{"formula": "ordered Zn₁.₅Hg₀.₅WO₄", "sg": "P1", "case": "under uniaxial strain of +2.4% in the [001] direction", "xc": "PBEsol", "remark": "without LO-TO splitting", "highest optical phonon frequency at Γ [cm^-1]": 884}
{"formula": "Pb₃HfTi₂O₉", "sg": "P4mm", "xc": "HSE06", "calculated band gap [eV]": 3.02}
{"formula": "RuCo₂Ag", "sg": "P3m1", "xc": "r2SCAN", "mean atomic volume [Å3/atom]": 13.2}
{"formula": "PbLaO₂Br", "sg": "I4mm", "xc": "PBEsol", "Debye temperature Θ_D from the average sound velocity [K]": 210.2}
{"formula": "VMnIrNi", "sg": "Pmmm", "case": "-2% uniaxial strain along [100]", "xc": "PBEsol+DMFT", "max. long-lived d moment (PM state) [Bohr magnetons]": 2.205, "maximum instantaneous local moment of a d shell [Bohr magnetons]": 2.845}
{"formula": "CoPSe", "sg": "P213", "case": "on the lattice of RhPSe", "xc": "r2SCAN", "remark": "without LO-TO splitting", "highest optical phonon frequency at Γ [cm^-1]": 361}
{"formula": "TiPdGe", "sg": "P-62m", "xc": "WC", "density of states within about 0.2 eV of the Fermi energy [states/eV per atom]": 0.558}
{"formula": "zincblende BP", "case": "under uniaxial strain of -1.6% in the [001] direction", "experimental value": "BP (F-43m): smallest direct gap 4.25 eV (film, photo- and electroreflectance)", "xc": "SCAN0", "calculated minimum vertical band gap [eV]": 5.097, "elastic strain energy [meV per atom]": 3.354, "uniaxial stress (+ tensile, − compressive) [GPa]": -5.734}
{"formula": "ordered In₀.₆Ga₀.₄As", "sg": "R3m", "case": "lattice fixed to that of In₃Ga₂P₅", "xc": "PBEsol", "remark": "doubtful: the gap is so narrow that the bands may be crossed or inverted", "calculated band gap [eV]": 0.14}
{"formula": "AlAu", "sg": "P-6m2", "case": "m/n superlattice, m = 3, n = 3", "xc": "SCAN+rVV10", "mean atomic volume [Å3/atom]": 16.7}
{"formula": "ordered ZnSe₀.₂₅S₀.₅Te₀.₂₅", "sg": "I-4", "xc": "r2SCAN", "average high-frequency dielectric constant": 6.346, "isotropically averaged refractive index n(λ → ∞)": 2.519, "birefringence (n_e − n_o)": 0.012}
{"formula": "ordered Cd₀.₇₅Zn₀.₂₅S₀.₇₅Te₀.₂₅", "sg": "R3m", "xc": "BLYP", "heat of formation [eV atom⁻¹]": -0.66}
{"formula": "ordered Cs₀.₅Rb₁.₅PtH₂", "sg": "Amm2", "xc": "r2SCAN", "Γ-point frequency of the computational cell's topmost phonon branch [cm^-1]": 1996}
{"formula": "MnIn₂", "sg": "P4/mmm", "xc": "r2SCAN", "total magnetic moment per atom [μB per atom]": 1.14}
{"formula": "HgGaBr", "sg": "P3m1", "xc": "rev-vdW-DF2", "elastic constant C33 [GPa]": 16.59, "elastic constant C44 [GPa]": 11.39, "Poisson's ratio (Hill)": 0.327, "longitudinal wave speed c_L in a polycrystal [km s⁻¹]": 1.943, "transverse sound velocity v_t of the polycrystalline aggregate [km s⁻¹]": 0.985, "Debye temperature Θ_D from the average sound velocity [K]": 105.9}
{"formula": "HgCd4STe4", "sg": "R3m", "xc": "r2SCAN", "lowest zone-centre optic mode frequency (negative when imaginary) [cm^-1]": 17.57}